## BaGeO₉Si₃ in P6₃
DFT-r2SCAN results
average volume per atom: 14 A^3/atom

## neodymium magnesium tin antimonide NdMgSnSb in P4/nmm
DFT-r2SCAN results
average volume per atom: 27 A^3/atom

## HgAsO3 in P-31m
r2SCAN+rVV10 results
average volume per atom: 16 A^3/atom

## Y4Ni4H in P1, no spin
DFT-r2SCAN results
average volume per atom: 18 A^3/atom

## IInO₅ in C2/m
HSE06+D3 results
average volume per atom: 14 A^3/atom

## calcium cobalt oxide CaCo₂O₄ in Pmmn
DFT-r2SCAN results
average volume per atom: 11 A^3/atom

## lanthanum sulfide bromide in P2₁/c
DFT-r2SCAN results
average volume per atom: 30 A^3/atom

## BF₅Hg in C2/c
DFT-r2SCAN results
average volume per atom: 15 A^3/atom

## double perovskite Cl₆Cs₂ErNa
r2SCAN+rVV10 results
average volume per atom: 30 A^3/atom

## Lu-Pd-Sn compound LuPd₂Sn in Fm3̄m
DFT-r2SCAN results
average volume per atom: 19 A^3/atom
measured: volume 18.34 Å³/atom (diffraction)

## lithium cuprate in Immm
DFT-r2SCAN results
average volume per atom: 10 A^3/atom
measured: volume 9.85 Å³/atom (diffraction)

## potassium germanium chloride in Pna2₁
r2SCAN+rVV10 results
average volume per atom: 28 A^3/atom

## thulium scandium sulfide TmScS₃ in R3̄
DFT-r2SCAN results
average volume per atom: 23 A^3/atom

## yttrium nickel iodide Y₂Ni₂I in P3̄m1
r2SCAN+rVV10 results
average volume per atom: 25 A^3/atom

## Ba2FeNbO6 in Fm-3m
DFT-r2SCAN results
average volume per atom: 13 A^3/atom

## neodymium gold oxide NdAuO₂ in P6₃/mmc
DFT-r2SCAN results
average volume per atom: 19 A^3/atom

## KH4F5 in I-42m
r2SCAN+rVV10 results
average volume per atom: 12 A^3/atom

## LaCo3 in R-3m
DFT-r2SCAN results
average volume per atom: 18 A^3/atom

## YPt in Cmcm
DFT-r2SCAN results
average volume per atom: 22 A^3/atom

## K₂Se₃Si in C2/m
DFT-r2SCAN results
average volume per atom: 31 A^3/atom

## scandium palladium antimonide ScPd₂Sb in Fm3̄m
DFT-r2SCAN results
average volume per atom: 18 A^3/atom

## Sm-Pd-Zn compound SmPdZn in P6̄2m
DFT-r2SCAN results
average volume per atom: 20 A^3/atom

## Sr-Ir-Al compound SrIr₂Al₄ in I4/mcm
DFT-r2SCAN results
average volume per atom: 18 A^3/atom

## scandium iridium carbide ScIr₃C in Pm3̄m
DFT-r2SCAN results
average volume per atom: 14 A^3/atom

## CSi₂UW₂ in P4/mmm
DFT-r2SCAN results
average volume per atom: 16 A^3/atom

## MoSi2-type CuHf₂
r2SCAN+rVV10 results
average volume per atom: 18 A^3/atom
measured: volume 18.64 Å³/atom (diffraction)

## Rb2ZrO3 in Pnma
DFT-r2SCAN results
average volume per atom: 20 A^3/atom

## Th-Rh compound Th₃Rh in Pnma
DFT-r2SCAN results
average volume per atom: 28 A^3/atom

## potassium germanium iodide in R3c
r2SCAN+rVV10 results
average volume per atom: 41 A^3/atom

## HfVP in I4/mmm
DFT-r2SCAN results
average volume per atom: 15 A^3/atom

## alpha-VIr in Cmmm
r2SCAN+rVV10 results
average volume per atom: 13 A^3/atom
measured: volume 13.67 Å³/atom (diffraction)

## C11b rhenium disilicide
DFT-r2SCAN results
average volume per atom: 13 A^3/atom
measured: volume 12.58 Å³/atom (diffraction)